monoclinic ordered Hf0.5Zr1.5TaWSi2 (Pm) was studied in PBEsol, where its theoretical band gap equals 0.0 eV.
a (10-10)-oriented trigonal In2TaTi3 surface (P-3m1) (film thickness 12.1 Å) was studied in r2SCAN+SOC, where its theoretical band gap equals 0.0 eV.
Within HISS, the (110) surface of rutile MoO2 (P42/mnm) (6.9 Å film) is found to have a theoretical band gap of 0.0 eV.
Within HSE06, trigonal AlCu6Y2 (P-3m1) is found to have a theoretical band gap of 0.0 eV.
Within HSE06, orthorhombic In2PdSc (Cmcm) is found to have a theoretical band gap of 0.0 eV.
triclinic RhCoW2 (P1) was studied in PBEsol, where its theoretical band gap equals 0.0 eV.
Within HISS, a (010)-oriented orthorhombic K2CsBr3 surface (Immm) (film thickness 3.4 Å) is found to have a theoretical band gap of 5.7 eV.
a (101)-oriented tetragonal Zn4Pd5Zr surface (P4/mmm) (film thickness 11.8 Å) was studied in BEEF-vdW, where its theoretical band gap equals 0.0 eV.
Within PBEsol, orthorhombic Ni2Co20FeMn (Amm2) (remark: doubtful) is found to have a theoretical band gap of 0.0 eV.
Within LDA, a free-standing 2D crystal of triclinic H3CdSI3 (P1) (4-layer-thick film) is found to have a theoretical band gap of 1.2 eV.
Within HSE12, monoclinic BaPt2GeBi (P21/m) is found to have a theoretical band gap of 0.0 eV.
a (010)-oriented orthorhombic Ag3Au3Mg2 surface (Immm) (film thickness 9.6 Å) was studied in HSE06, where its theoretical band gap equals 0.0 eV.
a (101)-oriented tetragonal PdSr2 surface (I4/mcm) (film thickness 10.1 Å) was studied in HSE06, where its theoretical band gap equals 0.0 eV.
As measured, bulk Ga2O3 (α, corundum, R-3c) has a band gap of 5.1 eV. a (0001)-oriented α-gallium sesquioxide surface (film thickness 9.0 Å) was studied in HSE06@PBE, where its theoretical band gap equals 4.5 eV.
Within HSE06, a film, in (110) orientation, of V2Ti (roughly 9 angstroms thick) is found to have a theoretical band gap of 0.0 eV.
a (11-20)-oriented rhombohedral CaLi4Sb2 surface (R-3m) (film thickness 9.3 Å) was studied in HSE06, where its theoretical band gap equals 1.6 eV.
Within HISS, monoclinic ordered Mg0.5Cd0.5S0.5Se0.5 (Cm) is found to have a theoretical band gap of 3.0 eV.
Within r2SCAN, a (100)-oriented tetragonal NbHf3CN2 surface (I4mm) (film thickness 6.7 Å) is found to have a theoretical band gap of 0.0 eV.
The (110) surface of Sr2PtH6 (Cmce) (10.2 Å film) was studied in rev-vdW-DF2, where its theoretical band gap equals 1.9 eV.
monoclinic Sn4Pd2La3 (C2/m) was studied in HSE06, where its theoretical band gap equals 0.0 eV.
monoclinic InAu4Pd (C2/m) was studied in HSE06, where its theoretical band gap equals 0.0 eV.
MnC2O6 (R-3) was studied in HSE06, where its theoretical band gap equals 3.3 eV.
Within HISS, a (010)-oriented monoclinic In5ZnPd6 surface (C2/m) (film thickness 13.7 Å) is found to have a theoretical band gap of 0.0 eV.
Within HSE06, the (100) surface of Sr2IrNiO6 (I4/m) (8.2 Å film) (remark: doubtful) is found to have a theoretical band gap of 0.4 eV.
monoclinic LuYCl2Br4 (C2) was studied in HSE12s, where its theoretical band gap equals 5.2 eV.
Experimentally, bulk SrZn2P2 (P-3m1) has a band gap of 1.7 eV (powder, diffuse reflectance). The (11-20) surface of SrZn2P2 (P-3m1) (8.1 Å film) was studied in PBEsol, where its theoretical band gap equals 1.2 eV.
a (100)-oriented tetragonal In5Nb2 surface (P4/mbm) (film thickness 5.0 Å) was studied in r2SCAN, where its theoretical band gap equals 0.0 eV.
Ta4Se3S3 (Pm) was studied in LDA, where its theoretical band gap equals 0.0 eV.
The (001) surface of BaInAs (Pnma) (9.5 Å film) was studied in HSE06, where its theoretical band gap equals 0.0 eV.
Within LDA, a (110)-oriented orthorhombic Hf2ScCaN4 surface (Imma) (film thickness 9.1 Å) is found to have a theoretical band gap of 0.0 eV.
Within HISS, rhombohedral Al2In2BAs5 (R3m) is found to have a theoretical band gap of 0.2 eV.
a (100)-oriented triclinic CuLi5O4 surface (P-1) (film thickness 13.2 Å) was studied in HSE06, where its theoretical band gap equals 2.8 eV.